First-principles data

CoFeRu₄Sc₆ [No. 123], [100] axis strained uniaxially by +3% | optB88-vdW | DOS within ~0.4 eV of EF 0.864 states/eV per atom | DOS spin polarization near EF -22.25 % | largest on-site spin moment 1.601 Bohr magnetons
AgHg₄ [No. 87] | DFT (PBEsol) | DOS within ~0.2 eV of EF 0.306 states/eV per atom
ordered Al₀.₈Ga₀.₂As [No. 82] | PET-MAD-S 1.6 (machine-learned potential) | θD^el 367.3 K
C₅H₉NO₆S [No. 2], under uniaxial strain of +3% in the [001] direction, other dimensions fixed | MS-PBEl | theoretical band gap 3.7 eV
y-Y₂Si₂O₇, -2% (001) biaxial strain | DFT (r2SCAN) | V/N 13 Å3/atom; vs expt.: unstrained Y2Si2O7 (P21/m): volume = 12.79 Å³/atom (diffraction)
GaB4As3P2 [R3m] | hybrid DFT (HSE06) | DOS within ~0.2 eV of EF 0.064 states/eV per atom
Sr₂Ba₂Se₃Te [No. 139], under 6 GPa pressure | DFT (r2SCAN) | V/N 32 Å3/atom
Ni₂PdLu₃ [No. 123], biaxially strained by +2% in the (100) plane, cell otherwise fixed | DFT (r2SCAN) | DOS within ~0.2 eV of EF 0.604 states/eV per atom | strain energy 10.63 meV atom⁻¹ | average of the two in-plane principal stresses (tension taken as positive) 4.510 GPa
CrRuAs₂ [No. 26] | DFT (r2SCAN) | total magnetic moment per atom 0.7 μB/atom
Cu₂Gd₂S₅ [No. 84] | DFT (PBEsol) (remark: without LO-TO splitting) | maximum zone-center phonon frequency (no LO-TO splitting) 323 1/cm
CdAlNi₄Ca₄ [No. 47] | DFT (r2SCAN) | V/N 20 Å3/atom
Ca3HfRh8 [P3m1] | DFT (PBEsol) | DOS within ~0.4 eV of EF 0.801 states/eV per atom
PtHfSSe₃ [No. 6] | RS-DDH | theoretical band gap 0.8 eV
Ir₅Ta₄As₅ [No. 82] | DFT (r2SCAN) | average electron effective mass 0.31 mₑ
PdTe [Fm-3m], +1% biaxial strain in the (001) plane | DFT (r2SCAN) | frequency of the lowest Γ-point optical mode (negative values denote imaginary frequencies) 126.3 1/cm
HgK₂SiSSe₃ [No. 8] | DFT (PBEsol) | V/N 28 Å3/atom